{"formula": "Hf4Ni3Zn", "sg": "P4/mmm, tetragonal", "xc": "r²SCAN", "formation enthalpy [eV/atom]": -0.34}
{"formula": "HgHF", "sg": "P4/nmm", "xc": "r²SCAN", "near-Fermi-level density of states (DOS, window half-width ≈ 0.2 eV) [states/eV per atom]": 0.161}
{"formula": "Zr2NbRh2", "sg": "Immm", "xc": "HISS", "calculated band gap [eV]": 0.00}
{"formula": "Sn2H2Cl4", "sg": "P21/c", "case": "at 1.5 GPa", "xc": "GLLB-SC", "mh* (harmonic average over directions) [m0]": 1.516}
{"formula": "WCo4NiSi9", "sg": "R3m", "case": "-1.2% uniaxial strain along [1-100]", "xc": "MACE-MPA-0 (machine-learned potential)", "volume [A^3/atom]": 13.3}
{"formula": "Zr3Mo13", "sg": "Amm2, orthorhombic", "xc": "r2SCAN+SOC", "remark": "doubtful: it includes the strain energy of another functional's geometry", "formation enthalpy [eV/atom]": 0.02}
{"formula": "orthorhombic CuGeO3", "sg": "Pmma", "case": "+3% shear strain between [001] and [100]", "xc": "optB88-vdW", "near-Fermi-level density of states (DOS, window half-width ≈ 0.2 eV) [states/eV per atom]": 0.294, "electron spin polarization in an energy window around EF [%]": -41.77, "maximum site-projected spin moment [μ_B]": 0.555}
{"formula": "Bi2SeO6", "sg": "Cmce, orthorhombic", "xc": "HSE06", "absorption edge at α = 10 μm⁻¹ [eV]": 2.710, "R at 589 nm [%]": 21.80, "n(589 nm)": 2.747, "optical extinction coefficient at a wavelength of 589 nm": 0.108, "n(193 nm)": 2.869, "optical extinction coefficient at a wavelength of 193 nm": 1.050}
{"formula": "Mg2TaSe3", "sg": "P-3m1", "xc": "LDA", "frequency of the lowest Γ-point optical mode (negative values denote imaginary frequencies) [1/cm]": 81.41}
{"formula": "Na3TaF8 (sodium octafluorotantalate)", "sg": "C2/c, monoclinic", "case": "+2% biaxial strain parallel to (100), zero out-of-plane strain", "xc": "LDA", "calculated direct band gap [eV]": 4.823}
{"formula": "Ti5MoCo4", "sg": "P4/mmm, tetragonal", "case": "ε_biax = +0.75% in the (001) plane", "xc": "PBEsol", "volume [A^3/atom]": 13.3}
{"formula": "Zr3Ta5N8", "sg": "Amm2, orthorhombic", "case": "using the Ta5Nb3N8 cell parameters", "xc": "PBEsol", "θD from the mean sound velocity [K]": 620.3}
{"formula": "MgCdRh8Zn4Si2", "sg": "I4/mmm", "xc": "optPBE-vdW", "near-Fermi-level density of states (DOS, window half-width ≈ 0.4 eV) [states/eV per atom]": 0.373}
{"formula": "MoAl5", "sg": "R32", "xc": "PBEsol", "compression modulus [GPa]": 125}
{"formula": "Zr4TiC2Se", "sg": "P-6m2, hexagonal", "xc": "vdW-DF3-opt2", "volume [A^3/atom]": 16.7}
{"formula": "LiSnCl3", "sg": "P1", "xc": "MACE-MPA-0 (machine-learned potential)", "compression modulus [GPa]": 10}
{"formula": "In5Ga2As7", "sg": "R3m", "xc": "r²SCAN", "remark": "doubtful: the gap is so narrow that the bands may be crossed or inverted", "calculated band gap [eV]": 0.04}
{"formula": "YTi2BiO6", "sg": "I4mm", "xc": "PBEsol", "volume [A^3/atom]": 15.2}
{"formula": "IrGa", "sg": "P21/c, monoclinic", "experiment": "IrGa (Pm-3m): formation enthalpy -86.6 kJ/mol, or -0.4488 eV/atom (298 K, direct synthesis calorimetry)", "xc": "HSE06", "formation enthalpy [eV/atom]": -0.48}
{"formula": "SrSnS3", "sg": "Cmcm, orthorhombic", "xc": "HSE12+SOC", "average electron effective mass [m0]": 0.20}
{"formula": "Ba2AlGaSn2H2", "sg": "P3m1, trigonal", "case": "+1.5% uniaxial strain parallel to [0001]", "xc": "HSE06", "calculated direct band gap [eV]": 1.033}
{"formula": "Sr3Mg2Ag2P4", "sg": "P-3m1, trigonal", "xc": "r²SCAN", "θD from the mean sound velocity [K]": 364.6}
{"formula": "C8H10", "sg": "Pbca, orthorhombic", "case": "-4.5% biaxial strain parallel to (100), zero out-of-plane strain", "xc": "r2SCAN+D3(BJ)", "calculated direct band gap [eV]": 5.923}
{"formula": "RuSe2", "sg": "P42/mnm", "xc": "PBEsol+DMFT", "highest long-lived on-site d-electron moment in the paramagnetic (PM) phase [μ_B]": 0.105, "largest unscreened (instantaneous) d-shell local moment [μ_B]": 1.467, "ratio of the quasiparticle effective mass to the band mass": 1.108}
{"formula": "C2H4N2NiSe4", "sg": "P21/c", "xc": "N12", "average electron effective mass [m0]": 2.70}
{"formula": "RuWO5", "sg": "Amm2", "case": "+0.75% biaxial strain in the (100) plane", "xc": "PBEsol+DMFT", "highest long-lived on-site d-electron moment in the paramagnetic (PM) phase [μ_B]": 0.197, "largest unscreened (instantaneous) d-shell local moment [μ_B]": 1.548, "ratio of the quasiparticle effective mass to the band mass": 1.188}
{"formula": "BSiSbN4", "sg": "R3, rhombohedral", "xc": "HSE06", "calculated direct band gap [eV]": 4.284, "mh* (harmonic average over directions) [m0]": 1.498}
{"formula": "GdOH", "sg": "R-3m", "case": "+1.5% biaxial strain in the (0001) plane", "xc": "HSE06", "mh* (harmonic average over directions) [m0]": 0.803, "maximum site-projected spin moment [μ_B]": 6.846}
{"formula": "HfNi7", "sg": "P-6m2, hexagonal", "xc": "PBEsol", "remark": "doubtful", "net spin moment [μB/atom]": 0.15}
{"formula": "ScCrMo4", "sg": "C2/m, monoclinic", "xc": "PET-OMat-S (machine-learned potential)", "remark": "without LO-TO splitting", "highest optical phonon frequency at Γ [1/cm]": 291}
{"formula": "HfFeAl5", "sg": "P4/mmm, tetragonal", "case": "ε_biax = -2.4% in the (110) plane", "xc": "rMS-RPBEl", "remark": "doubtful: the average over energy may be far from the value at the Fermi level itself, and can even change the other way", "near-Fermi-level density of states (DOS, window half-width ≈ 0.2 eV) [states/eV per atom]": 0.388}
{"formula": "V3Pt5", "sg": "P4/mmm, tetragonal", "xc": "PBEsol", "near-Fermi-level density of states (DOS, window half-width ≈ 0.2 eV) [states/eV per atom]": 0.775, "isotropic shear modulus μ (Hill approximation) [GPa]": 127.8, "Young's modulus (Voigt–Reuss–Hill average) [GPa]": 330.7, "C11 [GPa]": 523.5, "C12 [GPa]": 104.2, "C13 [GPa]": 183.1}